Computed values

[r²SCAN] Ti2Co3Pt3 (space group Pmmm): volume = 13 Å³ per atom
[HSE06+D3] In7Sb24BS48 (space group Cm): volume = 24 Å³ per atom
[r2SCAN+rVV10] Mg3MoO6 (space group R3): volume = 10 Å³ per atom
[r²SCAN] Rb2Y2B2TeO10 (space group P21/c): volume = 13 Å³ per atom
[r²SCAN] NbCo4Ga3 (space group Im-3m): volume = 13 Å³ per atom
[r²SCAN] KIn5S8 (space group C2/m): volume = 24 Å³ per atom
[r²SCAN] HfCr47C48 (space group P-62m): volume = 8 Å³ per atom
[r²SCAN] cubic hafnium monoboride: volume = 14 Å³ per atom
[r²SCAN] BaAg5In (space group I-4m2): volume = 22 Å³ per atom
[r²SCAN] bismuth oxyselenide (space group I4/mmm): volume = 19 Å³ per atom; vs observed: volume 18.49 Å³/atom (diffraction)
[r²SCAN] Au4Al (space group P213), spin polarization neglected: volume = 17 Å³ per atom; vs observed: Au4Al (P213): volume 16.59 Å³/atom (diffraction)
[r²SCAN] CaLa8Ir4 (space group C2/m): volume = 35 Å³ per atom
[r²SCAN] CeRh2Au (space group P4/mmm): volume = 17 Å³ per atom
[r2SCAN+rVV10] rock-salt stannous selenide: volume = 27 Å³ per atom; vs observed: volume 27.27 Å³/atom (diffraction)
[vdW-DF-cx] TaMoTe4 (space group Pmn21): volume = 25 Å³ per atom
[r²SCAN] Y5S6 (space group C2/m): volume = 23 Å³ per atom
[r²SCAN] KBaAsO4 (space group Pnma): volume = 17 Å³ per atom
[r²SCAN] CaLaGe3 (space group Cmcm): volume = 25 Å³ per atom
[r²SCAN] γ-trititanium pentaoxide (space group C2/c): volume = 11 Å³ per atom; vs observed: volume 10.68 Å³/atom (300 K, diffraction)
[r²SCAN] BaCa(CO3)2 (space group P21/m): volume = 13 Å³ per atom; vs observed: volume 13.32 Å³/atom (diffraction)
[r2SCAN+rVV10] InAl3As4 (space group P-43m): volume = 24 Å³ per atom
[r²SCAN] LiSc3Ru2 (space group P-3m1): volume = 17 Å³ per atom
[r²SCAN] Na6PdPb2 (space group R-3m): volume = 28 Å³ per atom
[r2SCAN+rVV10] Sc3PTe3 (space group P21/m): volume = 26 Å³ per atom
[r²SCAN] BaGaN (space group C2/m): volume = 24 Å³ per atom
[PBE0] CuHf15O32 (space group P1): volume = 11 Å³ per atom
[r²SCAN] In4SnO8 (space group C2/m): volume = 14 Å³ per atom
[r²SCAN] cubic indium mononitride: volume = 16 Å³ per atom; vs observed: InN (P63mc): volume 15.39 Å³/atom (diffraction)
[r²SCAN] Cu2MnIn (space group Fm-3m): volume = 15 Å³ per atom; vs observed: volume 14.80 Å³/atom (diffraction)
[r²SCAN] ordered Hf0.5Zr0.5Se0.5S2.5 (space group Pm): volume = 22 Å³ per atom
[HSE06] CsCuTe3 (space group C2/c): volume = 37 Å³ per atom
[r2SCAN+rVV10] ordered In1.75Al0.25Se5 (space group Cm): volume = 27 Å³ per atom